DFT results

* MnFeNi6 [P4/mmm]: MEAM (force field) average volume per atom 11.3 Å3/atom
* Ti₅ZrN₄O₆ [Cm]: PBE d_min(Zr–first shell) 2.010 Å, maximum first-shell bond length around zirconium 2.269 Å
* Fe₂O₃ (diiron trioxide) [R3̄c], -0.8% biaxial strain in the (0001) plane: PBEsol (remark: doubtful: the cells may be in different spin or electronic states, so their differences needn't come from the stated change) lattice parameter c 13.36 Å, crystallographic density D_x 6.247 g/cm3, average nearest-neighbor distance 1.865 Å, d_min(O–first shell) 1.865 Å, maximum first-shell bond length around oxygen 1.958 Å, strain component in the direction normal to (0001) 0.717 % [experimental value: unstrained Fe2O3 (alpha-Fe2O3 hematite (corundum type), R-3c): a = 5.038, c = 13.77 Å; unstrained Fe2O3 (haematite (α), R-3c): density 5.3 g/cm³]
* Sr₄N₂O [I4/mmm]: r2SCANh theoretical E_gap 0.81 eV